Calculations on La2AgGa3 (#156) with PET-OMAD-S (machine-learned potential) yield a shear modulus (Hill average) of 29.12 GPa, a Young's modulus (Hill average) of 75.59 GPa, an elastic constant C11 of 112.3 GPa, an elastic constant C12 of 57.00 GPa, an elastic constant C13 of 45.10 GPa and an elastic constant C33 of 67.52 GPa.

Calculations on Bi2O2Te (#139) (uniaxially strained by +3% along [001]) with PET-MAD-S 1.6 (machine-learned potential) (remark: without LO-TO splitting) yield a highest zone-center phonon of 398 cm⁻¹.

With DFT-PBEsol, we obtain for MgAl2SnO6 (R3) (+1.5% biaxial strain in the (0001) plane) a static dielectric constant of 11.9.

Calculations on ScTaO4 (I-4m2) with SCAN (remark: doubtful) yield an electron effective mass of 0.51 electron masses.

With RPA@r²SCAN, we obtain for Hf2MoPd (#123) a formation energy of -0.44 eV per atom.

Calculations on rock salt AgCl (#225) (uniaxially strained by -1.6% along [111]) with DFT-r2SCAN yield a lattice constant a of 5.542 Å, a density of 5.594 g/cm³, a mean distance to the nearest neighbour of 2.771 Å, a shortest distance from Cl to its first shell of neighbours of 2.771 Å, a longest distance from Cl to its first shell of neighbours of 2.771 Å and a mean transverse strain of 0.715 %. Measurements on unstrained AgCl (face centered cubic, Fm-3m) find a density of 5.56 g/cm³. Measurements on unstrained AgCl (sodium chloride structure, Fm-3m) find a = 5.547 Å.

With DFT (LDA), we obtain for RbYIn2F6 (R3) (at 6 GPa) a theoretical smallest direct gap of 2.733 eV.

With WC, we obtain for TaNb4N5 (#187) a formation energy of -1.58 eV per atom.

Calculations on In5GaAs6 (#21) with TASK yield a theoretical smallest direct gap of 0.646 eV.

Calculations on Cs2AgBiBr6 (Fm-3m) with WC yield a theoretical smallest direct gap of 2.209 eV. Experiment gives Cs2AgBiBr6 (Fm-3m) a smallest direct gap of 2.5 eV (film, optical absorption).

Calculations on RbK3Na2As2 (#156) with vdW-DF-cx (remark: doubtful: the gap is so narrow that the bands may be inverted) yield an electron effective mass of 0.10 electron masses.

Calculations on Ti2NiAl3 (#166) with DFT-PBEsol yield a density of states within about 0.2 eV of the Fermi level of 1.062 states/eV per atom, a shear modulus (Hill average) of 96.49 GPa, a Young's modulus (Hill average) of 234.5 GPa, an elastic constant C11 of 264.7 GPa, an elastic constant C12 of 58.15 GPa and an elastic constant C13 of 79.47 GPa.

With DFT-r2SCAN, we obtain for Cu2ZnGeTe4 (I-4) (-1.5% biaxial strain in the (001) plane) a lowest optical phonon at the zone centre (negative if imaginary) of 55.84 cm⁻¹.

With DFT-r2SCAN, we obtain for SiGe5O12 (#1) a density of 4.062 g/cm³, a mean distance to the nearest neighbour of 1.707 Å, a lattice constant a of 4.918 Å, a lattice constant b of 7.436 Å, a lattice constant c of 7.516 Å and a mean distance from Si to its 4 nearest neighbours of 1.624 Å.

With DD-r²SCANH, we obtain for SrH2GeO2BrCl (#8) a theoretical band gap of 4.95 eV.

Calculations on chalcopyrite CuInSe2 (I-42d) with DFT-r2SCAN yield a volume of 24.6 Å³ per atom. As measured, CuInSe2 (I-42d) has a volume of 24.26 Å³/atom (diffraction).